DFT results

Compound & Space group & System & Functional & Remark & Result & experiment \\
\hline
SiC (carborundum) & No. 194 & - & GFN1-xTB (tight binding) & - & energy relative to the R3m structure 857.4 meV/atom & - \\
ordered YSc0.5In0.25Ga0.25N2 & No. 8 & - & GGA-PBEsol & - & hole mass (harmonic mean over directions) 0.559 m_e & - \\
hexagonal close-packed elemental ruthenium & - & external pressure of 5 GPa & GGA-PBE & - & volume 13.5 Å³/atom & Ru (P63/mmc) at ambient pressure: volume = 13.55 Å³/atom (diffraction) \\
ordered W0.5Mo0.5N & No. 156 & [0001] axis strained by +2.25%, remaining dimensions unchanged & GGA-PBEsol & without LO-TO splitting & highest zone-center phonon 687 cm-1 & - \\
infinite-layer CaCoO2 & No. 123 & +2% [100] uniaxial strain & HSE & - & magnetic moment 0.67 μB/atom & - \\
Nb2WMoSe8 & Imm2 & +3% biaxial strain in the (010) plane & r²SCAN+rVV10 & doubtful & density of states within about 0.4 eV of the Fermi level 0.386 states/eV per atom & - \\
hexagonal lithium iodide & - & - & GGA-PBEsol & - & hole mass (harmonic mean over directions) 0.895 m_e & - \\
zinc-blende GaN & F-43m & - & LAK & - & volume 11.8 Å³/atom & GaN (P63mc): volume = 11.52 Å³/atom (diffraction) \\
B3 hafnium(III) nitride & - & - & LDA & doubtful: it includes the strain energy of another functional's geometry & energy relative to the P63/mmc structure 350.6 meV/atom & - \\
SrSnO3 (strontium tin oxide) & No. 63 & external pressure of 7.5 GPa & MACE-MPA-0 (machine-learned potential) & - & volume 13.1 Å³/atom & SrSnO3 (Pnma) at ambient pressure: volume = 13.13 Å³/atom (diffraction) \\
ordered Sc0.5Ga0.5N & No. 10 & - & PET-OMAD-S (machine-learned potential) & - & volume 10.3 Å³/atom & - \\
GeSiO4 & Cmmm & - & PBE0@PBE & - & theoretical smallest direct gap 5.277 eV & - \\
matlockite-type BaFI & - & -0.75% [110] uniaxial strain & PBE+D3(BJ) & - & electron effective mass 0.44 m_e & - \\
ordered SnS1.75Se0.25 & No. 156 & - & PBE+D3(BJ) & - & lattice constant a 3.689 Å; lattice constant c 23.30 Å; density 4.707 g/cm³; mean distance to the nearest neighbour 2.597 Å & - \\
TaWCo4 & No. 216 & spin-paired calculation & PW91 & doubtful: it includes the strain energy of another functional's geometry & energy relative to the ferromagnetic start 3.81 meV per Co atom & - \\
Zn5S2Se2Te & I-4m2 & - & PET-MAD-S 1.6 (machine-learned potential) & - & bulk modulus 63 GPa & - \\